ScNiCr2O6 (R3) (-2.4% uniaxial strain along [11-20]) was studied in MACE-MPA-0 (machine-learned potential), where its volume per atom equals 10.3 Å3/atom.

Nb₂BiS₆ (No. 12) was studied in MACE-MPA-0 (machine-learned potential) (remark: doubtful: it relaxed to a cell whose proportions differ from the given one's by over 8%), where its volume per atom equals 24.4 Å3/atom.

3R-tungsten disulfide (strained +4.5% in shear between [11̄00] and [112̄0]) was studied in GFN1-xTB (tight binding), where its direction-averaged hole mass mh (harmonic mean) equals 0.605 m_e, its strain energy equals 8.998 meV/atom and its shear stress τ equals 3.780 GPa. Measurements on WS2 (single-layer 2H, P63/mmc) find a hole mass of 0.45 m_e (monolayer, doped, 85 K, ARPES).

ordered Ru₃Al₂Si₀.₅Ge₀.₅ (No. 12) (under uniaxial strain of +0.5% in the [100] direction) was studied in SevenNet-0 (machine-learned potential), where its strain energy equals 0.137 meV/atom and its stress along the uniaxial loading direction (positive for tension) equals 0.698 GPa.

Within GGA-PBEsol, Y₂TiCu₆ (No. 191) is found to have an a of 7.290 angstrom, a c-axis length of 3.097 angstrom, a theoretical density of 7.071 g/cc and a mean NN distance of 2.543 angstrom.

Li₂HgBr₄ (No. 40) was studied in r2SCAN meta-GGA, where its volume per atom equals 28.8 Å3/atom.

Within HSE06 hybrid DFT, ScAs (scandium arsenide) (No. 221) (cell parameters taken from ScSb) is found to have a DOS within ~0.2 eV of EF of 0.362 states/eV per atom.

zinc-blende CdS (F-43m) was studied in CHGNet 0.3.0 (machine-learned potential), where its VRH shear modulus G equals 5.52 GPa, its isotropic Young's modulus in the Voigt–Reuss–Hill (VRH) scheme equals 15.87 GPa, its elastic stiffness coefficient c11 equals 44.43 GPa, its elastic stiffness coefficient c12 equals 39.89 GPa, its elastic stiffness coefficient c44 equals 9.87 GPa and its Hill-averaged Poisson ratio equals 0.436. In the lab, CdS (hexagonal, P63mc) shows a shear modulus of 15 GPa (293 K, polycrystal average from single-crystal data), a Young's modulus of 42 GPa (293 K, polycrystal average from single-crystal data) and a Poisson's ratio of 0.38 (polycrystal, 293 K).